DFT results

Within r2SCAN, rock-salt AlN is found to have a modulus of rigidity (G) of 240 GPa and a Young modulus of 558 GPa. Measurements on AlN (P63mc) find a shear modulus of 130 GPa (polycrystal, ultrasonic). Measurements on AlN (hexagonal, P63mc) find a Young's modulus of 345 GPa.